## Nb2MnAu9 in P4/mmm
optPBE-vdW results
density of electronic states g(E) within roughly 0.4 eV on either side of the Fermi level: 1.312 states/eV per atom
spin polarization around the Fermi energy: -13.30 %
largest on-site spin moment: 4.153 Bohr magnetons

## corundum-type Mg₄Ta₂O₉, -1.5% (0001) biaxial strain
HSE06 results
out-of-plane strain ε_⊥ for the (0001) orientation: 0.915 %

## WMo4Al3 in I4/mcm
PBEsol results
mean atomic volume: 15.1 Å³/atom

## Bi₂AsSe₂ in C2/m, external pressure of 6 GPa
SCAN+rVV10 results
theoretical electronic band gap: 0.00 eV

## simple hexagonal Si in P6/mmm, started as Cmcm
MACE-MPA-0 (machine-learned potential) results
mean atomic volume: 15.0 Å³/atom
experiment: Si (Fd-3m): volume 20.02 Å³/atom (298 K, diffraction)

## Co-Pt compound Co₈Pt in I4/mmm, using the Co₈Ni cell parameters
r2SCAN results
mean distance to the closest neighbouring atom: 2.405 Å
mean distance d_avg of the 12 nearest atoms from the Pt site: 2.529 Å

## Sr-In-Ag-Ga compound Sr₂InAg₄Ga₃ in P4̄m2
PET-OMAD-S (machine-learned potential) results
E_form: -0.32 eV per atom

## In₅GaAl₂N₂P₆ in Cm, +2% [001] uniaxial strain
HSE06 results
theoretical electronic band gap: 0.00 eV

## iridium cobalt palladium silicide Ir₂CoPdSi₂ in P3m1
HSE06 results
net magnetic moment μ: 0.34 μ_B/atom

## tungsten hafnium telluride WHfTe₄ in Cm
r²SCAN-L results
remark: doubtful: it includes the strain energy of another functional's geometry
E_form: -0.34 eV per atom

## BaErP₂O₈ in P3̄m1
MACE-MPA-0 (machine-learned potential) results
E_form: -2.89 eV per atom

## Ag2ZnSiS2Se2 in C2
PET-MAD-S 1.6 (machine-learned potential) results
minimum optical phonon frequency ω_min at the Γ point (imaginary modes negative): 41.12 1/cm

## lead tin copper selenide PbSnCuSe₃ in P2₁/m
HSE06 results
remark: doubtful: it includes the strain energy of another functional's geometry
E_form: -0.38 eV per atom

## Fe₄AuGeC₂ in P6̄m2
HISS results
density of electronic states g(E) within roughly 0.2 eV on either side of the Fermi level: 0.237 states/eV per atom
spin polarization around the Fermi energy: 28.83 %
largest on-site spin moment: 3.302 Bohr magnetons

## ordered W₀.₇₅Mo₀.₂₅O₃ in I4mm, [100] axis strained by +2.4%, remaining dimensions unchanged
HSE06 results
theoretical minimum direct band gap: 1.420 eV
median optical excitation energy: 6.283 eV
strain energy per atom: 12.88 meV/atom
tension-positive uniaxial stress: 12.44 GPa

## Zn₂ScPN₄ in I4̄
MACE-MPA-0 (machine-learned potential) results
bulk modulus B_0: 151 GPa